* NbMoCSi (space group P3m1, No. 156), P3m1 order with 57% unlike pairs: LDA density of states within about 0.4 eV of the Fermi energy 0.594 states/eV per atom
* MgCrO4 (space group Cmcm): optB88-vdW electron effective mass m* 2.73 m0
* ordered Sc₀.₇₅Al₀.₂₅N (space group Pm, No. 6): GGA-PBE electron effective mass m* 0.60 m0
* Hf₄C₃N (space group R3̄m, No. 166), -1.2% biaxial strain in the (11-20) plane: PET-OMat-S (machine-learned potential) E(ε) − E(0) 5.934 meV atom⁻¹, mean in-plane stress σ∥ (positive = tensile) -6.562 GPa
* ScAl3N4 (space group Pm-3m), +1% uniaxial strain along [110]: GW (G0W0 from PBE) calculated band gap 3.5 eV
* strontium scandium niobium oxide (Sr₂ScNbO₆) (space group Pmm2, No. 25): GGA-PBEsol mean atomic volume 13 A^3/atom
* MgGeI4, sheet, on the lattice of CdGeI4: GGA-PBEsol (remark: without LO-TO splitting) highest Γ-point phonon frequency 243 cm^-1
* Fe3Se4 (space group C2/m), -0.8% biaxial strain in the (010) plane: GGA-PBEsol net magnetization 0.4 Bohr magnetons per atom; vs lab value: unstrained Fe3Se4 (C2/m): saturation moment per atom 0.1286 μB (powder, experimental value quoted from Lambert-Andron 1969)